At the DFT-HSE06 level, a (110) slab of ZrAgZn2 (No. 225) (film 4.5 angstroms in thickness) shows a theoretical energy gap of 0.00 eV.

According to DFT-r2SCAN, a neutral V_S center in Cu2HgSiS2Se2 (No. 5) (32-atom cell, μ_i = μ_i(pure element)) has a formation energy of 2.00 eV.

At the DFT-r2SCAN level, a neutral O_i center in CrTiWN3 (No. 156) (supercell of 24 atoms) (remark: doubtful) shows a maximum host-atom displacement Δr_max of 0.708 angstrom.

According to DFT-PBEsol, a (110) slab of In3Te (No. 123) (film 13.9 angstroms in thickness) has a DOS near E_F (about ±0.2 eV) of 0.393 states/eV per atom.

According to DFT-PBEsol, a (010) slab of Ca2PtAu (No. 38) (film 3.9 angstroms in thickness) has an E_vac − E_F of 2.55 eV.

At the N12 level, a Nb_Ta center (site 3 of 5) in Ta5Ti3C8 (No. 160) (6.67% Nb substitution) shows a DOS near E_F (about ±0.4 eV) of 0.300 states/eV per atom.

At the vdW-DF-cx level, a (110) slab of VRuIrGa (No. 216) (film 6.4 angstroms in thickness) (remark: doubtful: it includes the strain energy of another functional's geometry) shows a specific surface energy of 2.37 J/m2.

At the DFT-r2SCAN level, a neutral Ru_Ni center in BaNiRuGe2 (No. 119) (25-atom cell, μ_i = μ_i(pure element)) shows a formation energy of 0.19 eV.

At the DFT-PBEsol level, Ti5Nb (Amm2) shows a DOS near E_F (about ±0.2 eV) of 1.362 states/eV per atom, a modulus of rigidity (Hill average) of 35.82 GPa, a polycrystalline Young's modulus (Hill) of 97.94 GPa, a Hill-averaged Poisson ratio of 0.367, a longitudinal sound velocity v_l (polycrystalline) of 5.584 km s⁻¹ and a transverse acoustic velocity v_T in polycrystalline form of 2.558 km s⁻¹.

At the DFT-HSE06 level, a (110) slab of ZrPdAg (No. 107) (film 4.9 angstroms in thickness) shows an E_vac − E_F of 4.03 eV.

At the rVV10 level, a sheet of SiTe (P-3m1) (1 layer) shows an IP of 4.06 eV.

According to r²SCAN+D3(BJ)-ATM, beta-bismuth orthoniobate has a formation energy from the elements of -2.32 eV/atom.

At the DFT-HSE06 level, a neutral Ru vacancy in Ti2RuRh (Fm-3m) (32-atom cell, from the pure elements) (remark: doubtful: it includes the strain energy of another functional's geometry) shows a formation energy of 2.07 eV.

At the DFT-r2SCAN level, a slab cut parallel to the (001) plane of TaNb2 (~10 Å thick, outermost Nb replaced by Ni) shows a DOS near E_F (about ±0.2 eV) of 1.152 states/eV per atom.

According to optB88-vdW, a neutral Y_Rh center (site 2 of 3) in Y4Rh3Bi8 (No. 115) (30-atom cell, μ_i = μ_i(pure element)) (remark: doubtful: it includes the strain energy of another functional's geometry) has a formation energy of 0.58 eV.

According to DFT-HSE06, Mg substituting for In in InCrO2 (R-3m) (1 in 7) has a DOS near E_F (about ±0.4 eV) of 0.048 states/eV per atom, a degree of spin polarisation around E_F of 8.50 %, a total spin moment per cell of 20.59 μB and a highest spin moment of any atom of 2.630 μB.

At the PBEsol+D3 level, a (100) slab of matlockite-type BaFI (film 11.5 angstroms in thickness) shows an electron affinity (EA) of 0.76 eV.

At the MS-PBEl level, a Co_Pt center in La2PtAuZn4 (No. 38) (1 in every 4 substituted) (remark: doubtful: it includes the strain energy of another functional's geometry) shows an energy of substitution of 2.22 eV.

At the WC level, ScFeAl5 (No. 123) shows a DOS near E_F (about ±0.4 eV) of 0.440 states/eV per atom.

At the AM05 level, ordered TaCo6Al0.5Ga0.5 (No. 139) shows a DOS near E_F (about ±0.4 eV) of 1.255 states/eV per atom, a degree of spin polarisation around E_F of -54.60 % and a highest spin moment of any atom of 1.468 μB.

At the HISS level, a neutral Sn_Ag center in Au2AgIn2Sn (No. 115) (supercell of 24 atoms) (remark: doubtful) shows a DOS near E_F (about ±0.4 eV) of 0.272 states/eV per atom.

At the DFT-r2SCAN level, a neutral V_Ca center (site 1 of 2) in Ca3AsP2 (No. 189) (36-atom cell, μ_i = μ_i(pure element)) shows a formation energy of 4.36 eV.

At the DFT-PBEsol level, ordered Hf0.75Ti0.25MoN (No. 107) shows a longitudinal sound velocity v_l (polycrystalline) of 6.486 km s⁻¹, a transverse acoustic velocity v_T in polycrystalline form of 3.671 km s⁻¹ and a Debye temperature (elastic) of 522.2 K.

According to PET-OMAD-S (machine-learned potential), Ag4AlGa3S8 (C2) has a transverse acoustic velocity v_T in polycrystalline form of 2.099 km s⁻¹ and a Debye temperature (elastic) of 255.7 K.

At the DFT-r2SCAN level, W3S7O2 (No. 65) shows a DOS near E_F (about ±0.4 eV) of 0.517 states/eV per atom.

According to DFT-r2SCAN, the (001) surface of Au3Ga2Al (Pmmn) (10.5 Å film) has an average nearest-neighbor distance of 2.570 angstrom, a film thickness measured between the outermost atomic centers of 8.491 angstrom and a shortest interatomic distance of 2.472 angstrom.

According to DFT-r2SCAN, a neutral V_Mo center in Zr2MoAu (No. 123) (32-atom cell, μ_i = μ_i(pure element)) has a formation energy of 1.44 eV.

According to DFT-r2SCAN, BaNiGe (No. 62) has a unit cell dimension a of 6.016 angstrom, a unit cell dimension b of 4.173 angstrom, a c lattice constant of 12.05 angstrom, a mass per unit volume of 5.897 g/cc, an average nearest-neighbor distance of 2.583 angstrom and a shortest interatomic distance of 2.301 angstrom. When it is measured, a = 5.969, b = 4.195, c = 11.993 Å (293 K, diffraction, on the paper's own axes).

According to PET-MAD-S 1.6 (machine-learned potential), a C_B center in dimanganese boride (Mn2B) (No. 140) (1 in every 8 substituted) has an energy of substitution of 1.74 eV.

At the DFT (LDA) level, a Hg_Ga center in Fe6IrGa (No. 166) (1 in every 4 substituted) shows a DOS near E_F (about ±0.4 eV) of 0.892 states/eV per atom, a degree of spin polarisation around E_F of -19.16 %, a total spin moment per cell of 59.74 μB and a highest spin moment of any atom of 2.501 μB.

At the DFT-r2SCAN level, a (001) slab of epsilon-iron monosilicide (No. 198) (film 6.6 angstroms in thickness) shows an E_vac − E_F of 4.36 eV.

According to PET-OMat-S (machine-learned potential), Y4Zr4Bi3Sb (No. 38) has a cell volume per atom of 26.4 Å3/atom.